Computed values

- cubic SrZrO₃ in Pm3̄m, No. 221: r²SCAN+rVV10 mean atomic volume 14.2 Å^3/atom; vs experiment: SrZrO3 (Pnma): volume = 13.79 Å³/atom (diffraction)
- Y₂WO₆ in Ccce, No. 68: r²SCAN mean atomic volume 12.9 Å^3/atom; vs experiment: Y2WO6 (P212121): volume = 12.98 Å³/atom (diffraction)
- NaH in P6₃/mmc, No. 194: r²SCAN mean atomic volume 16.3 Å^3/atom; vs experiment: NaH (Fm-3m): volume = 14.53 Å³/atom (diffraction)
- Nb₂TcRhAs₂ in P2₁/m, No. 11: r²SCAN mean atomic volume 15.5 Å^3/atom